monoclinic CdAl2O4 (P21/m)
functional: r2SCAN
formation energy: -2.74 eV/atom
expt.: CdAl2O4 (Fd-3m): formation enthalpy = -1917 kJ/mol (298 K, Kubaschewski's thermochemical tables)

tetragonal Ti4N3 (I4/mmm), under 7.5 GPa
functional: r2SCAN
lattice constant a: 4.176 Å
lattice constant c: 8.425 Å
density: 5.278 g/cm³
mean distance to the nearest neighbour: 2.049 Å
shortest distance from N to its first shell of neighbours: 1.994 Å
longest distance from N to its first shell of neighbours: 2.106 Å

trigonal Ba3CaPb2O9 (P-3m1)
functional: r2SCAN
density: 6.896 g/cm³
mean distance to the nearest neighbour: 2.312 Å
lattice constant a: 6.106 Å
lattice constant c: 7.536 Å
mean distance from the Pb site to its 6 nearest neighbours: 2.131 Å

CaMn2O3 (Cmmm), on the lattice of CaCu2O3
functional: BEEF-vdW
density of states within about 0.2 eV of the Fermi level: 0.355 states/eV per atom
spin polarisation near the Fermi level: -46.53 %
largest spin moment on one atom: 3.185 μB

γ′-Pt3Al, biaxially strained by +1% in the (111) plane
functional: LAK
density of states within about 0.2 eV of the Fermi level: 0.694 states/eV per atom
mean Fermi velocity: 3.873 10⁵ m/s
energy relative to the unstrained cell: 3.237 meV/atom
mean in-plane stress, positive in tension: 3.371 GPa

monoclinic Ta5W2 (C2/m), biaxially strained by -0.5% in the (001) plane
functional: SG4
density of states within about 0.2 eV of the Fermi level: 0.918 states/eV per atom

trigonal NaAgRuCl6 (P312)
functional: MACE-MPA-0 (machine-learned potential)
elastic constant C44: 3.44 GPa
Poisson's ratio (Hill average): 0.357
longitudinal speed of sound in a polycrystal: 2.512 km/s
transverse speed of sound in a polycrystal: 1.184 km/s
elastic Debye temperature: 133.0 K

tetragonal NdSb2O4Cl (P4/mmm)
functional: r2SCAN
volume: 16.2 Å³/atom